formula & space group & measured & functional & result \\
\hline
YBiO3 & No. 161 & YBiO3 (defective fluorite-type cubic, Fm-3m): smallest direct gap 3.6 eV (film, spectroscopic ellipsometry and optical transmission) & HSE06 with spin-orbit coupling & share of the conduction edge's spins on one axis in HSE06 97 %; spin splitting at the conduction edge in HSE06 314 meV; band gap with spin-orbit coupling in HSE06 3.85 eV; spin splitting at the valence edge in HSE06 0.000 meV; linear coefficient of the conduction edge's spin splitting in HSE06 1.22 eV Å; overall share of the conduction edge's spins on one axis in HSE06 97 % \\
Bi2Sb2C3H6Te5Cl2 & No. 1 & - & HSE06 with spin-orbit coupling & share of the conduction edge's spins on one axis in HSE06 51 %; spin splitting at the conduction edge in HSE06 35 meV; band gap with spin-orbit coupling in HSE06 0.28 eV; share of the valence edge's spins on one axis in HSE06 57 %; spin splitting at the valence edge in HSE06 130 meV; linear coefficient of the valence edge's spin splitting in HSE06 1.46 eV Å \\